DFT results

Within HSE06@PBE, disodium carbonate (P-1, triclinic) is found to have a calculated widest gap near the Fermi level of 5.669 eV and a calculated gap between filled and empty levels of 5.669 eV.
Experimentally, the (110) surface of GaAs (F-43m) has an electron affinity of 4.07 eV (single crystal, (110) face, photoelectric threshold minus gap). The (110) surface of zinc-blende GaAs (F-43m) (18.3 Å film) was studied in DFT-LDA, where its electron affinity equals 4.45 eV.
Ge1 O8 Si1 Sn1 Zr1 (Imm2, orthorhombic) was studied in rigid-ion Morse (force field) (remark: doubtful: the cell and its end members may not have kept one structure), where its energy of mixing from Sn2GeSiO8 and Zr2GeSiO8 in the Imm2 structure equals 1.186 meV/atom.
Within HSE, a sheet of ordered W0.5Mo0.5S1.5Se0.5 (remark: doubtful) is found to have an ionization potential of 6.26 eV.
Within DFT-LDA, a sheet of Ga1 S1 Sb3 Se3 Te2 (remark: doubtful) is found to have an electron affinity of 4.90 eV.
Within AM05, a neutral native Cd interstitial in hexagonal cadmium(II) telluride (36-atom cell, Cd-rich) (remark: doubtful: it includes the strain energy of another functional's geometry) is found to have a defect formation energy of 1.32 eV.
Within GGA-PBE, a (110)-oriented surface of C2 Li4 N3 P1 (Amm2, orthorhombic) (8.0 Å film) is found to have an electron affinity of 1.84 eV.
Within GGA-PBE, a (110)-oriented surface of S4 Sn1 Ti1 (Imma, orthorhombic) (10.0 Å film) is found to have an electron affinity of 5.28 eV.
Within PW91, H4 Li2 Pt1 (I4/mmm, tetragonal) (remark: doubtful) is found to have a hole mass (harmonic mean over directions) of 1.244 m_e.
When bulk LiZnPS4 (I-4) is measured, the band gap is 3.38 eV (powder, optical gap). A (100)-oriented surface of lithium zinc thiophosphate (I-4, tetragonal) (5.7 Å film) was studied in HSE06@PBE, where its calculated band gap equals 3.88 eV.
Within PBE+D3(BJ), zinc silicon nitride (R3m, rhombohedral) is found to have a lattice constant a of 3.060 Å, a lattice constant c of 15.56 Å, a density of 4.797 g/cm³, a mean distance to the nearest neighbour of 1.780 Å and a mean distance from Zn to its 4 nearest neighbours of 1.979 Å.
In experiments on AuSn4 (η, PtSn4 type, Aea2), the formation enthalpy is -39.5 kJ/mol. Within MACE-MPA-0 (machine-learned potential), η-AuSn4 (Ccce) is found to have an energy of formation of -0.08 eV per atom.
The (010) surface of InGaAlAs3 (Imm2) (6.2 Å film) was studied in r2SCAN+D3(BJ), where its surface energy equals 0.88 J/m².
C1 Ge3 Si4 (P3m1, trigonal) was studied in r²SCAN (remark: doubtful: it includes the strain energy of another functional's geometry), where its energy of mixing from SiC and SiGe in the P63mc structure equals 350.8 meV/atom.
ordered Al0.5In1.5GaTe2S2 (Pm, monoclinic) was studied in r²SCAN (remark: doubtful), where its density of states within about 0.4 eV of the Fermi level equals 0.119 states/eV per atom.
Hg replacing Cd in rock-salt cadmium monosulfide (Fm-3m, cubic) (1 in 16) was studied in SCAN (remark: doubtful: it includes the strain energy of another functional's geometry), where its substitution energy equals 1.63 eV.
Within PBE+D3, Cd substituting for In (site 3 of 5) in La3In8Pb (Pmmm) (6.25% Cd) (remark: doubtful) is found to have a density of states within about 0.4 eV of the Fermi level of 0.466 states/eV per atom.
A (11-20)-oriented surface of calcium carbodiimide (R-3m, rhombohedral) (7.4 Å film) was studied in LAK, where its electron affinity equals 1.55 eV.
Within GGA-PBEsol, Cu1 K1 Na4 Sb2 (R-3m, rhombohedral) is found to have a lattice constant a of 5.338 Å and a lattice constant c of 27.14 Å.
Within GGA-PBE, B substituting for C (site 2 of 3) in SnGe2C3 (Cc) (1 in 18) is found to have a calculated widest gap near the Fermi level of 1.347 eV and a calculated gap between filled and empty levels of 0.000 eV.
Sn2CGe (R3m) was studied in MACE-MPA-0 (machine-learned potential), where its shear modulus (Hill average) equals 24.94 GPa, its Young's modulus (Hill average) equals 67.20 GPa, its elastic constant C11 equals 105.7 GPa, its elastic constant C12 equals 52.72 GPa, its elastic constant C13 equals 56.64 GPa and its elastic constant C33 equals 118.2 GPa.
Within DFT-LDA, a neutral Ga vacancy (site 1 of 3) in Ga3AlN2P2 (P3m1) (32-atom cell) is found to have a calculated gap between filled and empty levels of 0.000 eV.
A neutral C monovacancy in C1 N2 Zr3 (P-3m1, trigonal) (24-atom cell) was studied in GGA-PBEsol, where its density of states within about 0.4 eV of the Fermi level equals 0.302 states/eV per atom.
Within GGA-PBE, Sn replacing Bi in NiAs-type platinum monobismuthide (12.5% Sn) is found to have a density of states within about 0.4 eV of the Fermi level of 0.481 states/eV per atom.
Within LAK, a (100)-oriented surface of ordered Sn0.5Si0.5O2 (P-42_1m, tetragonal) (4.5 Å film) is found to have an electron affinity of 4.80 eV.
As measured, bulk Al2O3 (sapphire, R-3c) has a band gap of 9.0 eV (300 K). A (100)-oriented surface of θ-aluminum(III) oxide (C2/m, monoclinic) (17.4 Å film) was studied in HSE06@PBE, where its calculated smallest direct gap equals 6.190 eV.
Within GGA-PBEsol, ordered Si0.25Ge0.75 (P-4m2, tetragonal) is found to have a lattice constant a of 3.964 Å, a lattice constant c of 5.605 Å, a density of 4.638 g/cm³, a mean distance to the nearest neighbour of 2.418 Å and a mean distance from Ge to its 4 nearest neighbours of 2.434 Å.
A (111)-oriented surface of awaruite (FeNi3) (8.1 Å film) was studied in GGA-PBEsol, where its largest spin moment on one atom equals 2.888 μB.
In experiments on NbSe2 (P63/mmc), the work function is 5.9 eV. Within PBE+D3(BJ), a sheet of niobium(IV) selenide (P6_3/mmc, hexagonal) (4 layers) is found to have a work function of 5.57 eV.
Cu substituting for Co in B20 CoSi (P213) (1 in 16) was studied in GGA-PBEsol, where its substitution energy equals 1.58 eV.
Within PBE+D3(BJ), cubic indium digermanate (remark: doubtful: it includes the strain energy of another functional's geometry) is found to have an energy of formation of -1.69 eV per atom.
Within DFT-LDA, Pb3 Sn1 (P3m1, trigonal) is found to have a volume of 37.7 Å³ per atom.